With r2SCAN, we obtain for Co2Ni2Si7Sn [Fmm2, no. 42] a calculated band gap of 0.00 eV. In experiments on Si0.5Ge0.5 (diamond-type random alloy, Fd-3m), the highest zone-centre phonon is 490 cm⁻¹ (film, 300 K, Raman scattering). Calculations on GeSi [Pm, no. 6] (-3% strain along the [001] axis, no transverse cell relaxation) with MACE-MPA-0 (machine-learned potential) (remark: without LO-TO splitting) yield a highest zone-center phonon frequency of 430 cm⁻¹. With PBE+D3(BJ), we obtain for AlGaSSe [P3m1, no. 156] ((0001) biaxial strain, ε = -1.2%) a volume of 22.5 Å³ per atom. With PBE, we obtain for rock-salt RbH [Fm-3m] (+1.5% biaxial strain in the (001) plane) (remark: doubtful: the differences between the cells may be largely numerical noise or rounding) a mean electron effective mass of 0.49 electron masses. Calculations on Al2Mo3V3 [Pmm2, no. 25] with PET-OMat-S (machine-learned potential) (remark: without LO-TO splitting) yield a highest zone-center phonon frequency of 356 cm⁻¹. Calculations on CdGa2S4 [Fd-3m] with PET-OMat-S (machine-learned potential) yield a lowest optical phonon at the zone centre (negative if imaginary) of 67.13 cm⁻¹. With LAK, we obtain for copper indium oxide [P4mm, no. 99] a calculated band gap of 0.00 eV. Calculations on Cd4TeSSe2 [P3m1] (+1.5% biaxial strain in the (0001) plane) with PBEsol yield a volume of 29.0 Å³ per atom.